DFT results

[HSE06+D3] Li2SrSnTe4 (I-42m, #121): calculated direct gap E_g^dir = 1.09 eV, bandgap calculated with spin–orbit coupling (SOC) = 1.08 eV, mass per unit volume = 5.13 g/cm3, decomposition energy ΔE_d (compound minus competing phases) = 39 meV per atom
[HSE] Ag2MgSiTe4 (I-42m): calculated direct gap E_g^dir = 1.39 eV, bandgap calculated with spin–orbit coupling (SOC) = 1.17 eV
[HSE] CaHfN2 (P4_32_12, #96): calculated direct gap E_g^dir = 2.81 eV, bandgap calculated with spin–orbit coupling (SOC) = 2.79 eV
[HSE] Sr6YGa(BO3)6 (R-3, #148): calculated direct gap E_g^dir = 6.60 eV, bandgap calculated with spin–orbit coupling (SOC) = 6.53 eV
[r2SCAN+rVV10] NaLi2Bi (Fm-3m, #225): calculated direct gap E_g^dir = 1.16 eV
[HSE] TiGeTe4 (Cmc2_1, #36): calculated direct gap E_g^dir = 0.75 eV, bandgap calculated with spin–orbit coupling (SOC) = 0.47 eV
[HSE] Cd3ZnS4 (I-42m): calculated direct gap E_g^dir = 2.30 eV, mass per unit volume = 4.59 g/cm3, decomposition energy ΔE_d (compound minus competing phases) = 9 meV per atom
[HSE] hexagonal terbium hydroxide (P6_3/m, #176) (remark: 4f levels left out): calculated direct gap E_g^dir = 5.49 eV, bandgap calculated with spin–orbit coupling (SOC) = 5.47 eV
[HSE] magnesium fluoride (Pa-3, #205): calculated direct gap E_g^dir = 9.47 eV; vs expt.: MgF2 (P42/mnm): band gap 12.4 eV (reflectance)
[HSE] Hg2GeSiP4 (I-4, #82): calculated direct gap E_g^dir = 1.43 eV, mass per unit volume = 5.98 g/cm3, decomposition energy ΔE_d (compound minus competing phases) = 0 meV per atom
[HSE] silver hexafluoroarsenate (R-3, #148): calculated direct gap E_g^dir = 4.43 eV
[HSE] In2SiTe (I-42d, #122): calculated direct gap E_g^dir = 1.02 eV, bandgap calculated with spin–orbit coupling (SOC) = 0.86 eV, mass per unit volume = 5.01 g/cm3, decomposition energy ΔE_d (compound minus competing phases) = 83 meV per atom
[r2SCANh] Ga2O3 (Pbcn): calculated direct gap E_g^dir = 4.42 eV, bandgap calculated with spin–orbit coupling (SOC) = 4.26 eV, mass per unit volume = 6.71 g/cm3, decomposition energy ΔE_d (compound minus competing phases) = 81 meV per atom; vs expt.: Ga2O3 (α (corundum type), R-3c): density 6.4762 g/cm³ (297 K, X-ray density); Ga2O3 (β): band gap 4.6 eV (bulk sample, REELS); Ga2O3 (β, C2/m): smallest direct gap 4.9 eV (ARPES)
[HSE] Ga2Al4O9 (P-3c1, #165): calculated direct gap E_g^dir = 6.65 eV, bandgap calculated with spin–orbit coupling (SOC) = 6.60 eV
[HSE] RhPSe (P2_13, #198): calculated direct gap E_g^dir = 2.11 eV, bandgap calculated with spin–orbit coupling (SOC) = 1.81 eV
[HSE] Ba3Bi2RuO9 (P-1, #2): calculated direct gap E_g^dir = 1.32 eV